Simulation summary

[PBE+D3] Ba2YCu4O8 (Cmmm): magnetic moment per atom = 0.00 μ_B/atom
[HSEsol] alpha-MnSO4: average volume per atom = 11.9 Å^3/atom; vs observed: volume = 12.09 Å³/atom (diffraction)